{"formula": "Na2CrO4", "sg": "Cmcm", "lab value": "volume = 13.84 Å³/atom (diffraction)", "xc": "r²SCAN", "volume [Å^3/atom]": 13.5}
{"formula": "monoclinic Co4Al13", "sg": "C2/m", "case": "(100) slab, spin-restricted", "xc": "r²SCAN", "workfunction [eV]": 4.23}
{"formula": "RbBaPS4", "sg": "Pnma", "xc": "r2SCAN+rVV10", "volume [Å^3/atom]": 27.5}
{"formula": "YScSe3", "sg": "Cmcm", "xc": "r²SCAN", "K0 [GPa]": 75}